Simulation summary

orthorhombic Mg3Y6Al2In in Immm by HSE12s => volume per atom 26 Å^3/atom
trigonal HfZrTiSe6 in P312, at 1 GPa by r2SCAN+D3(BJ) (remark: without LO-TO splitting) => ω_max(Γ) 265 cm-1
trigonal K3YNb2O8 in P-3m1 by SCAN+rVV10 => volume per atom 17 Å^3/atom
tetragonal NbPdSi in I4mm by AM05 => average DOS within approximately ±0.2 eV of the Fermi level 0.577 states/eV per atom, average v_F 3.596 10⁵ m/s
trigonal Li4Se3S in P3m1, shear strain of +3.6% between the [0001] and [11-20] directions by DFT (PBEsol) (remark: without LO-TO splitting) => ω_max(Γ) 343 cm-1
Cd2Hg3STe4 in R3m by PET-MAD-S 1.6+D3(BJ) (machine-learned potential) => ΔE_f -0.4 eV/atom
ZrCoGe2Si2 in R3m, on the lattice of TiCoGe2Si2 by DFT (PBEsol) => phonon-induced electrical resistivity parallel to the basal plane at 300 K 21.19 micro-ohm cm, c-axis electron-phonon resistivity at 300 K 14.29 micro-ohm cm, e-ph coupling constant 0.267, 300 K electron mean free path 10.83 nm
tetragonal SrMgAgSn2 in I-4m2, +3% [001] uniaxial strain by DFT (PBEsol) => volume per atom 26 Å^3/atom
monoclinic Hf2ZrPtSe7Te in Pm by DFT-LDA (remark: doubtful: it includes the strain energy of another functional's geometry) => Hf2Zr2Se7Te–Hf2Pt2Se7Te mixing energy (Pm endmembers as reference) 23.91 meV/atom
rhombohedral CaPd2Sb in R-3m, lattice parameters set to SrPd2Sb values by DFT (PBEsol) => average DOS within approximately ±0.2 eV of the Fermi level 0.418 states/eV per atom, average v_F 6.488 10⁵ m/s, free-carrier plasma energy averaged over all directions 4.945 eV, bare in-plane plasma frequency ω_p,ab 5.874 eV, unscreened plasma frequency along c 2.086 eV, ⟨ρλ⟩ (orientational average) 15.37 10⁻¹⁶ Ω m²
triclinic GaBrI2 in P-1 by HSE06+D3 => calculated E_gap 3.3 eV
tetragonal TiNbN in P4/nmm by HISS => volume per atom 13 Å^3/atom
tetragonal Fr2MoOI5 in I4mm, -3% [110] uniaxial strain by hybrid DFT (HSE06) (remark: not the ground state) => volume per atom 45 Å^3/atom
tetragonal Cu2FeBr4 in I-42m by DFT (r2SCAN) => magnetic moment 0.0 Bohr magnetons per atom
trigonal SrLaAg2Ga2 in P-3m1, +2.4% [11-20] uniaxial strain by HSE12 => calculated E_gap 0.0 eV
rhombohedral NaRb2TlCl6 in R-3 by DFT (r2SCAN) => lattice constant a 7.544 Å, c lattice constant 17.83 Å, crystallographic density D_x 3.465 g/cm3, ⟨d_NN⟩ 2.761 Å
hexagonal La3CuSnSe7 in P63, +1.2% equibiaxial strain in (0001) by DFT (r2SCAN) => volume per atom 27 Å^3/atom
rhombohedral Pb3MgPtTe5 in R3m by PET-OMat-S (machine-learned potential) => arithmetic mean of the Voigt and Reuss shear moduli 14.76 GPa, VRH-averaged elastic modulus E 40.01 GPa, C11 63.15 GPa, C12 36.84 GPa, C13 39.73 GPa, C33 56.03 GPa
tetragonal diplatinum silicide, +2% [001] uniaxial strain by DFT (r2SCAN) => frequency of the lowest Γ-point optical mode (negative values denote imaginary frequencies) 124.6 cm-1, phonon-induced electrical resistivity parallel to the basal plane at 300 K 4.668 micro-ohm cm, c-axis electron-phonon resistivity at 300 K 3.447 micro-ohm cm, e-ph coupling constant 0.248, 300 K electron mean free path 34.36 nm; vs measured: Pt2Si (I4/mmm): resistivity 35.2 μΩ cm (film, 295 K, four-point probe)
monoclinic BaAuSi2P3 in P21/m by AM05 => electron band mass 0.42 m_e
Ca2AuIn in P4/mmm by DFT-LDA (remark: doubtful) => average v_F 5.174 10⁵ m/s
tetragonal TaPdGe2 in P4/nmm by DFT (r2SCAN) => electron-phonon resistivity at 300 K 66 micro-ohm cm
hexagonal Ti4GaSn in P-6m2, -4.5% equibiaxial strain in (11-20) by DFT (PBEsol) => volume per atom 16 Å^3/atom
orthorhombic NbWAu2 in Pmmm, lattice parameters set to NbWIr2 values by hybrid DFT (HSE06) => calculated E_gap 0.0 eV
trigonal Ba2CaTe3 in P-3m1 by DFT (PBEsol) => frequency of the lowest Γ-point optical mode (negative values denote imaginary frequencies) 56.95 cm-1, direction-averaged optical dielectric constant 6.564, lattice thermal conductivity at 300 K, averaged over x, y and z 3.512 W m⁻¹ K⁻¹, 300 K lattice thermal conductivity (LTC) transverse to the c axis 3.350 W m⁻¹ K⁻¹, κ_L along the c axis at 300 K 3.835 W m⁻¹ K⁻¹, lattice thermal conductivity (κ_xx + κ_yy + κ_zz)/3 at 300 K with one isotope per element 3.575 W m⁻¹ K⁻¹
YSnN2 in R-3m by MS-PBEl => volume per atom 15 Å^3/atom
hexagonal HfBe2 in P6/mmm by PET-OMat-S (machine-learned potential) => frequency of the lowest Γ-point optical mode (negative values denote imaginary frequencies) 352.1 cm-1
cubic Ba2CaH6 in Fm-3m by r2SCAN+D3(BJ) => electron band mass 0.42 m_e
CsLaO2 in P63/mmc by MACE-MPA-0 (machine-learned potential) => frequency of the lowest Γ-point optical mode (negative values denote imaginary frequencies) 31.31 cm-1
monoclinic CaP2N4 in Cc by DFT (PBEsol) => volume per atom 12 Å^3/atom
Y6O in P-31m, on the lattice of Sc6O by DFT (PBEsol) => average DOS within approximately ±0.2 eV of the Fermi level 1.038 states/eV per atom
rhombohedral CsTl2InCl6 in R3 by DFT (r2SCAN) => electron band mass 1.82 m_e